Simulation summary

formula, space group, case, observed, functional, remark, result
Ba2IrNiO6, Fm-3m, -, -, LDA+U, "doubtful: the moment doesn't fit the electron count, so bands are partly filled on this k-mesh", maximum local spin moment 1.758 μB
AgF8GaNi2, "Cmmm, #65", "(100) surface, slab thickness = 10.0 Å", -, r²SCAN, -, maximum local spin moment 1.763 μB
CaCrF5, "C2/c, #15", -, -, PBEsol+U, -, maximum local spin moment 2.801 μB
AgCN4H4, "P-1, #2", "point defect V_H× (site 3 of 4), simulation box of 40 atoms", -, LDA, "doubtful: differences from other cells or methods may come from unequal k-meshes, smearings or other settings", maximum local spin moment 0.582 μB
güggenite (Cu2MgO3), -, "point defect Ir_Mg, sublattice concentration 1/8", -, HSE, -, maximum local spin moment 0.714 μB
Ni2Mo3O8, P63mc, -, "ordered moment = 1.1 μB (hexagonal, polar honeycomb M2Mo3O8 type, single crystal, for Ni, 2 K, single-crystal neutron diffraction)", LDA, -, maximum local spin moment 1.459 μB
F4KMn, "P21/c, #14", -, "ordered moment = 3.06 μB (for Mn, low temperature, neutron diffraction)", PBEsol+U, -, maximum local spin moment 3.743 μB
ordered VW0.5Mo0.5Te4, "P3m1, #156", "point defect v_Mo×, simulation box of 48 atoms", -, SCAN+rVV10, -, maximum local spin moment 1.294 μB
BiO6Pb2Ru, "P21/c, #14", -, -, HSE, not the ground state, maximum local spin moment 1.800 μB
BBe2H3O5, "P1, #1", "point defect V_H× (site 1 of 3), simulation box of 33 atoms", -, rVV10, doubtful: the result may have an error that comes from the set-up or the analysis, maximum local spin moment 0.249 μB
Br6CoMg2, "P-31m, #162", "2D sheet, thickness of 2 layers", -, rev-vdW-DF2, "doubtful: the run may have ended in a false, metastable or unconverged electronic or spin state", maximum local spin moment 2.405 μB
α-Fe2O3, R-3c, "(11-20) surface, 9.4 Å film", -, HSE, -, maximum local spin moment 4.118 μB
K2N6NiO12Pb, "Fm-3, #202", -, -, TASK, -, maximum local spin moment 1.483 μB
Cd11RuTe12, "C2, #5", -, -, OFR2, -, maximum local spin moment 1.311 μB
Ba3BiO9Rh2, "P-3m1, #164", -, -, r²SCAN+rVV10, -, maximum local spin moment 0.815 μB
AgPd14Rh, "Amm2, #38", -, -, r²SCAN, -, maximum local spin moment 1.364 μB
BiMnSe3, P21/m, "(010) surface, 3.6 Å film", -, HSE, -, maximum local spin moment 3.965 μB
FeKSSe, "P2, #3", -, -, GGA-PBEsol, doubtful: it relaxed to a cell whose proportions differ from the given one's by over 8%, maximum local spin moment 2.560 μB
CsK2O4Os, "I-4m2, #119", "(100) surface, slab thickness = 12.8 Å", -, r²SCAN, -, maximum local spin moment 0.457 μB
triclinic CuO4W, "P-1, #2", -, ordered moment = 0.67 μB (for Cu), r²SCAN, not the ground state, maximum local spin moment 0.705 μB
AlLa2O6Ru, "R-3, #148", "(11-20) surface, slab thickness = 5.5 Å", -, GGA-PBEsol, -, maximum local spin moment 1.659 μB
F6MoZn, "R-3, #148", "(11-20) surface, slab thickness = 13.0 Å", -, HSE, -, maximum local spin moment 1.279 μB
C2MgMnO6, "R-3, #148", -, -, PBEsol+SOC, -, maximum local spin moment 4.505 μB; largest single-atom μ_orb (magnitude) 0.000 μB
SrAl4O7, C2/c, "Zr substituting for Al (site 1 of 2), 1 in 8", -, HSE, "doubtful: differences from other cells or methods may come from unequal k-meshes, smearings or other settings", maximum local spin moment 0.287 μB